We ran DFT (PBEsol) on IrNi3GeSi3 (Pm) and found that its energy of formation is -0.55 eV/atom.
In experiments on TiCu (P4/nmm), the formation enthalpy is -19.2 kJ/mol (powder, high-temperature calorimetry). When gamma-TiCu is calculated with SevenNet-l3i5 (machine-learned potential), the energy of formation is -0.17 eV/atom.
We ran DFT-LDA on MgSnGe2O4 (Cm) (remark: doubtful: it includes the strain energy of another functional's geometry) and found that its energy of formation is -1.62 eV/atom.
We ran DFT-LDA on SbVS4 (P3m1) (remark: doubtful: it includes the strain energy of another functional's geometry) and found that its energy of formation is -0.52 eV/atom.
When BiMn2SbO6 (R3) is calculated with RPBE (remark: doubtful: it includes the strain energy of another functional's geometry), the energy of formation is -1.28 eV/atom.
When PbCdSeTe (R3m) is calculated with DFT (PBEsol) (remark: doubtful: it includes the strain energy of another functional's geometry), the energy of formation is -0.38 eV/atom.
When CuCoCrO4 (Cmcm) is calculated with PBE+U, the energy of formation is -1.38 eV/atom.
We ran MACE-MPA-0 (machine-learned potential) on YTaReZn (F-43m) and found that its energy of formation is 0.03 eV/atom.